DFT results

## trigonal Ti$_{6}$N$_{2}$O in P$\bar{3}$1m, no. 162
BLYP results
computed VBM–CBM gap: 0.00 eV

## cubic CuCoRuTa in F$\bar{4}$3m, no. 216
PBEsol results
softest optical mode frequency at q = 0 (negative if unstable): 167.3 cm⁻¹

## cubic TaGaO$_{4}$ in F$\bar{4}$3m, no. 216
r2SCAN results
lattice parameter along the a axis: 8.429 Å
ρ: 3.490 g/cc
nearest-neighbor distance averaged over all atoms: 1.818 Å

## tetragonal In$_{2}$CdTe$_{4}$ in I4/m, no. 87
LDA results
mean atomic volume: 33.3 Å3/atom
lab value: In2CdTe4 (I-4): volume 34.10 Å³/atom (diffraction)

## Ta3Nb3C4 in Amm2
PET-OMat-S (machine-learned potential) results
B$_{0}$: 255 GPa

## tetragonal AuCuCa$_{2}$N in P4/mmm, no. 123
PBEsol results
B$_{0}$: 79 GPa

## orthorhombic IrTi$_{3}$ in Cmcm, no. 63
LDA results
computed VBM–CBM gap: 0.00 eV
lab value: IrTi3 (A15, Pm-3n): band gap 0 eV (a metal, no gap)

## tetragonal SnCuNb$_{4}$ in I422, no. 97
r2SCAN results
remark: without LO-TO splitting
highest-frequency Γ mode without LO–TO splitting: 291 cm⁻¹